DFT results

MACE-MPA-0 (machine-learned potential) run on YUO4 (P4/mmm, tetragonal), under biaxial strain of +2.4% in the (001) plane finished: volume per atom = 13.4 A^3/atom
r2SCAN+D3(BJ) run on C6H8B2O4 (P-1, triclinic), under biaxial strain of +1.2% in the (010) plane finished: volume per atom = 8.8 A^3/atom [measured: unstrained C6H8B2O4 (P-1): volume 9.30 Å³/atom (293 K, diffraction)]
MACE-MPA-0 (machine-learned potential) run on TaFe4Zn (F-43m) finished: volume per atom = 12.9 A^3/atom
r²SCAN run on Pt2Si3 (P63/mmc), +2% biaxial strain in the (10-10) plane finished: volume per atom = 16.2 A^3/atom
r2SCAN+rVV10 run on Ta6WSi (Pm-3, cubic) finished: volume per atom = 17.1 A^3/atom
revTPSS run on Sr2SiO4 (I4/mmm, tetragonal) finished: volume per atom = 12.1 A^3/atom
MACE-MPA-0 (machine-learned potential) run on TlTaO3 (Fd-3m, cubic) finished: volume per atom = 15.6 A^3/atom
optB88-vdW run on Ge3S4Te2 (C2/m, monoclinic) finished: volume per atom = 25.7 A^3/atom
HSE run on Cd3Zn3S2Se4 (P3m1) finished: volume per atom = 24.9 A^3/atom
r²SCAN run on TaNb2VN4 (Pmm2), +2% biaxial strain in the (001) plane finished: volume per atom = 10.6 A^3/atom
TM run on SiN (Pnnm, orthorhombic), at p = 8 GPa finished: volume per atom = 11.6 A^3/atom
r²SCAN run on Ru2CoNiSi4 (Cmmm), +1% biaxial strain in the (010) plane finished: volume per atom = 11.8 A^3/atom
MS-B86bl run on Sn3SeTe2 (I4/mmm), +1.5% uniaxial strain along [001] finished: volume per atom = 30.8 A^3/atom
PET-OMAD-S (machine-learned potential) run on ZnS (P63mc, hexagonal), +2.4% uniaxial strain parallel to [11-20] finished: volume per atom = 19.4 A^3/atom [measured: unstrained ZnS (16-layer polytype, P63mc): volume 19.78 Å³/atom (diffraction)]
r²SCAN run on Ti12Cu3Ni (I4/mmm, tetragonal), +2% uniaxial strain parallel to [110] finished: volume per atom = 15.6 A^3/atom
HSE run on Ti6Bi2O (C2/m, monoclinic) finished: volume per atom = 17.1 A^3/atom
r²SCAN run on Pb2Sn2HgS5 (Cm, monoclinic), 50% unlike-species pairs, Cm ordering finished: volume per atom = 25.9 A^3/atom
GGA-PBEsol run on InGaBi2 (R3m) finished: volume per atom = 34.8 A^3/atom
HSE06+D3(BJ) run on Zr2TiVS8 (P-3m1, trigonal), at p = 4 GPa finished: volume per atom = 17.9 A^3/atom
B1WC run on Mg2CdBN3 (P63/mmc, hexagonal) finished: volume per atom = 13.5 A^3/atom
HSE06+D3 run on IrTeF (P3m1, trigonal) finished: volume per atom = 18.9 A^3/atom
PET-OMAD-S (machine-learned potential) run on Hf3Si3N8 (R3), +1.5% biaxial strain in the (0001) plane finished: volume per atom = 11.8 A^3/atom
MACE-MPA-0 (machine-learned potential) run on ZrPd2RuSi4 (Pm, monoclinic) finished: volume per atom = 15.5 A^3/atom
PET-OMat-S (machine-learned potential) run on CdAu5P (P4/mmm) finished: volume per atom = 18.6 A^3/atom